At the DFT-PBEsol level, anatase TiO2 (-1% biaxial strain in the (001) plane) shows an energy relative to the unstrained cell of 2.048 meV/atom and a mean in-plane stress, positive in tension of -2.747 GPa.

At the DFT-PBE level, NbTiSi4 (space group F222) shows a lattice constant a of 4.822 Å, a lattice constant b of 8.342 Å, a lattice constant c of 8.624 Å, a density of 4.846 g/cm³ and a mean distance to the nearest neighbour of 2.550 Å.

At the PBE+D3(BJ) level, In8Te2Se3S3 (space group Pm) shows a mean electron effective mass of 0.10 m_e.

At the PET-OMat-S (machine-learned potential) level, SnAu3Pd (space group P3m1) shows a lowest optical phonon at the zone centre (negative if imaginary) of 53.20 cm⁻¹.

According to SevenNet-l3i5+D3(BJ) (machine-learned potential), ordered AlSe0.75S0.25 (space group P3m1) has a lowest optical phonon at the zone centre (negative if imaginary) of 18.02 cm⁻¹.

According to DFT (r2SCAN), BiPb (space group C2/m) (+1% uniaxial strain along [100]) has a density of states within about 0.2 eV of the Fermi level of 0.520 states/eV per atom.

At the PBE+D3(BJ) level, WTaSe4 (space group P-6m2) (-0.75% uniaxial strain along [11-20]) shows a volume of 20 Å³/atom.

According to SCAN, Cr2OSBr2 (space group Pmm2) has a net magnetic moment of 1.0 μB/atom.

According to PET-OMat-S (machine-learned potential), Pt6CoMn (space group P4mm) (+1.5% uniaxial strain along [100], other dimensions held) has an energy relative to the unstrained cell of 2.743 meV/atom and a uniaxial stress, positive in tension of 3.886 GPa.

According to PW91, AlN (at 3 GPa) (remark: without LO-TO splitting) has a highest zone-center phonon frequency of 722 cm-1. Measurements on AlN (F-43m) find a highest zone-centre phonon of 646 cm⁻¹ (film, infrared spectroscopic ellipsometry).

According to rev-vdW-DF2, Sc2Ge2Te5 (space group P-3m1) (-4.5% uniaxial strain along [1-100]) has a volume of 28 Å³/atom.

According to Stillinger-Weber (force field), Zn4SSe2Te (space group I-4) has a volume of 24 Å³/atom.

At the DFT-PBE level, NiCo3Cu4 (space group P4/mmm) (remark: doubtful) shows a density of states within about 0.2 eV of the Fermi level of 1.097 states/eV per atom.

At the DFT-PBEsol level, AuSn8Sb (space group C222) (+1.5% biaxial strain in the (010) plane, other dimensions held) shows a mean distance to the nearest neighbour of 2.920 Å.

At the rev-vdW-DF2 level, PbCdO2 (space group P4mm) shows a lattice constant a of 4.263 Å, a lattice constant c of 3.924 Å, a density of 8.188 g/cm³, a mean distance to the nearest neighbour of 2.266 Å, a shortest distance from Cd to its first shell of neighbours of 2.219 Å and a longest distance from Cd to its first shell of neighbours of 2.219 Å.

According to BLYP, ordered Rb0.5Li0.5Au (space group P4/mmm) (at 4 GPa) has a density of states within about 0.2 eV of the Fermi level of 0.177 states/eV per atom.

According to SevenNet-0 (machine-learned potential), NbTaO5 (space group Pmm2) (+1% biaxial strain in the (100) plane) has a volume of 15 Å³/atom.

At the MACE-MPA-0 (machine-learned potential) level, FeZrBa2O6 (space group Fm-3m) (at 12 GPa) shows a volume of 13 Å³/atom.

At the DFT-PBEsol level, AuLa (space group Cmcm) (-0.5% biaxial strain in the (001) plane) shows a lowest optical phonon at the zone centre (negative if imaginary) of 61.02 cm⁻¹.

According to PBE0@PBE, Hf3Si3N8 (space group Pm) (on the lattice of Ge3Si3N8) has a theoretical band gap of 3.2 eV.

At the DFT (LDA) level, GaIn2ScN4 (space group P3m1) shows a theoretical band gap of 0.7 eV.

According to DFT-PBE, InSc2N3 (space group P-3m1) (-2.4% biaxial strain in the (0001) plane) (remark: without LO-TO splitting) has a highest zone-center phonon frequency of 634 cm-1.

At the DFT (LDA) level, ordered ZnS0.5Se0.5 (space group Cm) (+3.6% shear strain between [001] and [010]) shows a hole mass (harmonic mean over directions) of 0.364 m_e, an energy relative to the unstrained cell of 2.249 meV/atom and a shear stress of 0.976 GPa.

At the revPBE+D3(BJ) level, ordered CdSe0.5Te0.5 (space group R3m) (+2% biaxial strain in the (0001) plane, other dimensions held) shows an energy relative to the unstrained cell of 7.993 meV/atom and a mean in-plane stress, positive in tension of 1.942 GPa.